Calculated properties

Task: estimate the revPBE result for the L21 Fe₂SnTi (110) surface (10.5 Å thick) (remark: doubtful).
Answer: density of states within about 0.2 eV of the Fermi level 0.920 states/eV per atom

Q: What does DFT-r2SCAN give for the N₂VZr (101̄0) surface (space group R3̄m) (3.6 Å thick)?
A: The surface energy is 2.05 J/m2.

Q: What does rev-vdW-DF2 give for a two-dimensional (2D) nanosheet of I-Cu₂S₄W (space group I4̄2m) (1L)?
A: The cleavage energy is 0.31 J/m2.

Task: estimate the DFT (LDA) result for the MgO₂Pd (101̄0) surface (space group R3̄m) (3.5 Å thick).
Answer: work function 5.18 eV

Q: What does BLYP give for Mg₂P₂Pb (space group P4̄m2)?
A: The volume is 23.8 Å³/atom.

Q: What does DFT (LDA) give for B3 AlSb?
A: The volume is 28.4 Å³/atom.
Experiment gives it a volume of 28.86 Å³/atom (diffraction).

Q: What does PBE+D3(BJ) give for a two-dimensional (2D) nanosheet of BiSbSe₂Te (space group C2/m) (1L)?
A: The electron affinity is 4.67 eV.

Q: What does PW91 give for the alpha-Li₂O (110) surface (4.9 Å thick)?
A: The electron affinity is 1.75 eV.

Q: What does DFT-r2SCAN give for LaAu2Si2 (space group I4/mmm) (under -1% of biaxial strain in the (001) plane)?
A: The density of states within about 0.4 eV of the Fermi level is 0.243 states/eV per atom.

Task: estimate the DFT (LDA) result for a two-dimensional (2D) nanosheet of romarchite (OSn) (1L).
Answer: calculated band gap 2.94 eV
As measured, OSn (P4/nmm) has an optical gap of 4.2 eV (nanostructure, 1 layer, electron energy-loss onset).

Task: estimate the PW91 result for the zinc-blende GeSi (110) surface (9.8-Å-thick slab passivated with hydrogen).
Answer: electron affinity 3.49 eV

Task: estimate the DFT-PBE result for C₅NbTa₄ (space group C2/m).
Answer: formation energy -0.66 eV/atom

Q: What does DFT-PBE give for B₂MnV (space group Amm2)?
A: The net magnetic moment is 0.36 μB/atom.

Task: estimate the PET-MAD-S 1.6 (machine-learned potential) result for the CGe₄Sn (112̄0) surface (space group P3m1) (5.9 Å thick).
Answer: surface energy 0.41 J/m2

Q: What does PBE+D3(BJ) give for Te substituting for Cl (next to 3 Mo) in WMoP2Cl2 (space group P3m1) (1 in 8)?
A: The substitution energy is 1.29 eV.

Q: What does DFT-PBEsol give for a (001) film of HfSi2 (about 9 Å thick)?
A: The lattice constant a is 3.659 Å, the lattice constant b is 14.39 Å, the mean distance to the nearest neighbour is 2.521 Å and the height between the outermost atoms is 7.528 Å.

Task: estimate the HSE06@PBE result for the CdPb₃Te₄ (100) surface (space group C2/m) (14.6 Å thick).
Answer: calculated smallest direct gap 1.149 eV

Task: estimate the DFT-PBE result for the (11-20) surface of TaWC (space group P3m1) (6.1 Å film).
Answer: calculated band gap 0.00 eV

Task: estimate the DFT-PBEsol result for the LaRhSi₃ (100) surface (space group I4mm) (8.5 Å thick).
Answer: surface energy 1.36 J/m2

Q: What does HSEsol give for the AlO₄ScZn (112̄0) surface (space group R3m) (8.0 Å thick)?
A: The calculated band gap is 4.72 eV.

Q: What does DFT-PBEsol give for CdMgO₄Zn₂ (space group P3m1)?
A: The mean electron effective mass is 0.16 m_e.

Task: estimate the DFT-PBEsol result for the point defect Cu_Pb in BaO₆PbTi₂ (space group I4mm) (substitution level 1/4).
Answer: calculated widest gap near the Fermi level 0.784 eV and calculated gap between filled and empty levels 0.784 eV

Q: What does DFT-PBE give for the (11-20) surface of TaPbS2 (space group P63/mmc) (5.1 Å film) (remark: doubtful)?
A: The density of states within about 0.2 eV of the Fermi level is 0.453 states/eV per atom.

Q: What does r2SCAN+rVV10 give for Au₄LuSc₃Sn₄ (space group P4̄3m)?
A: The formation energy is -0.87 eV/atom.

Q: What does DFT-PBE give for the PtSeTe (112̄0) surface (space group P3m1) (5.9 Å thick)?
A: The work function is 5.15 eV.

Q: What does B3LYP give for Mg substituting for Na in NaLaO2 (space group I41/amd) (1 in 8)?
A: The calculated widest gap near the Fermi level is 3.338 eV and the calculated gap between filled and empty levels is 0.000 eV.

Q: What does HSEsol give for a neutral F interstitial in CsRbNi2Cl6 (space group P-6m2) (30-atom cell)?
A: The calculated widest gap near the Fermi level is 2.599 eV, the calculated gap between filled and empty levels is 0.351 eV, the net spin moment of the cell is 11 μB and the largest spin moment on one atom is 1.660 μB.

Task: estimate the DFT-PBE result for the AlN₃Sc₂ (001) surface (space group Immm) (9.2 Å thick).
Answer: surface energy 2.53 J/m2

Q: What does vdW-DF2 give for NaCl-type AgI?
A: The highest zone-centre vibration of the computed cell is 88.78 cm⁻¹.

Q: What does DFT-PBEsol give for a two-dimensional (2D) nanosheet of BiGeSbTe₄ (remark: doubtful)?
A: The ionization energy is 4.66 eV.

Task: estimate the SevenNet-0 (machine-learned potential) result for the (100) surface of Sr2HfZrO6 (space group I4/m) (11.5 Å film).
Answer: surface energy 1.08 J/m2

Task: estimate the PBE0@PBE result for the CdSe₂Zn (112̄0) surface (space group P3m1) (8.4 Å thick).
Answer: calculated smallest direct gap 3.237 eV
In the lab, bulk CdSe2Zn (alloy, F-43m) shows a band gap of 2.1 eV (experimental value quoted from Adachi's 2009 compilation).